{"formula": "LuMoO₄", "sg": "C2/c", "xc": "DFT (r2SCAN)", "maximum zone-center phonon frequency without the nonanalytic correction [1/cm]": 810}
{"formula": "LaCCl", "sg": "C2/m", "xc": "DFT (r2SCAN)", "maximum zone-center phonon frequency without the nonanalytic correction [1/cm]": 1489}
{"formula": "Sr₂PtN₂", "sg": "I4/mmm", "xc": "DFT (r2SCAN)", "maximum zone-center phonon frequency without the nonanalytic correction [1/cm]": 718, "lowest optical phonon frequency [1/cm]": 110, "RMS phonon frequency [1/cm]": 291}
{"formula": "Y2Rh3Ga9", "sg": "Cmcm", "xc": "DFT (r2SCAN)", "maximum zone-center phonon frequency without the nonanalytic correction [1/cm]": 244, "lowest optical phonon frequency [1/cm]": 81, "vibrational frequency of yttrium moving in phase with its own copies [1/cm]": 153.4}
{"formula": "La₂MnTiO₆", "sg": "P2₁/c", "xc": "DFT (r2SCAN)", "maximum zone-center phonon frequency without the nonanalytic correction [1/cm]": 656, "fraction of the total IR intensity in the strongest line [%]": 11, "IR intensity of the strongest mode [km/mol per formula unit]": 1328, "total IR intensity per unit volume [km/mol per Å³]": 98.47}
{"formula": "Li₂CuW₂O₈", "sg": "P1̄", "xc": "r²SCAN+U", "maximum zone-center phonon frequency without the nonanalytic correction [1/cm]": 903, "fraction of the total IR intensity in the strongest line [%]": 25, "IR intensity of the strongest mode [km/mol per formula unit]": 2942, "total IR intensity per unit volume [km/mol per Å³]": 86.26, "ν (strongest IR line) [1/cm]": 554, "observed": "highest zone-centre phonon 908 cm⁻¹ (powder, infrared absorption)"}
{"formula": "BaAs₃", "sg": "C2/m", "xc": "DFT (r2SCAN)", "maximum zone-center phonon frequency without the nonanalytic correction [1/cm]": 251, "lowest optical phonon frequency [1/cm]": 43, "vibrational frequency of barium moving in phase with its own copies [1/cm]": 86.1}
{"formula": "Sb4O5Cl2", "sg": "P21/c", "xc": "r²SCAN+rVV10", "maximum zone-center phonon frequency without the nonanalytic correction [1/cm]": 850, "Raman scattering efficiency of the strongest peak in the 120–400 cm⁻¹ range [10⁻⁹ per cm and steradian]": 564.7, "integrated intensity of the strongest Raman peak between 120 and 400 cm⁻¹ relative to the whole spectrum [%]": 23, "total Raman efficiency S_tot in the 120–400 cm⁻¹ window without LO lines [10⁻⁹ per cm and steradian]": 1637.0}
{"formula": "SrNi2As2", "sg": "I4/mmm", "xc": "DFT (r2SCAN)", "maximum zone-center phonon frequency without the nonanalytic correction [1/cm]": 240, "lowest optical phonon frequency [1/cm]": 17, "vibrational frequency of strontium moving in phase with its own copies [1/cm]": 104.3}
{"formula": "Y₂BC₂", "sg": "I4/mmm", "xc": "DFT (r2SCAN)", "maximum zone-center phonon frequency without the nonanalytic correction [1/cm]": 1300, "lowest optical phonon frequency [1/cm]": 136, "RMS phonon frequency [1/cm]": 497}
{"formula": "Zn2GeSe4", "sg": "I-42m", "xc": "r²SCAN+rVV10", "maximum zone-center phonon frequency without the nonanalytic correction [1/cm]": 279, "Raman shift of the strongest line from 120 to 400 cm⁻¹ [1/cm]": 209, "Raman scattering efficiency of the strongest peak in the 120–400 cm⁻¹ range [10⁻⁹ per cm and steradian]": 2646.3, "integrated intensity of the strongest Raman peak between 120 and 400 cm⁻¹ relative to the whole spectrum [%]": 39, "total Raman efficiency S_tot in the 120–400 cm⁻¹ window without LO lines [10⁻⁹ per cm and steradian]": 5894.7}
{"formula": "strontium dioxide", "sg": "Immm", "xc": "DFT (r2SCAN)", "maximum zone-center phonon frequency without the nonanalytic correction [1/cm]": 884, "Raman shift of the strongest line from 120 to 400 cm⁻¹ [1/cm]": 222, "Raman scattering efficiency of the strongest peak in the 120–400 cm⁻¹ range [10⁻⁹ per cm and steradian]": 66.5, "integrated intensity of the strongest Raman peak between 120 and 400 cm⁻¹ relative to the whole spectrum [%]": 27, "total Raman efficiency S_tot in the 120–400 cm⁻¹ window without LO lines [10⁻⁹ per cm and steradian]": 101.6, "observed": "SrO2 (I4/mmm): highest zone-centre phonon 865 cm⁻¹ (powder, Raman)"}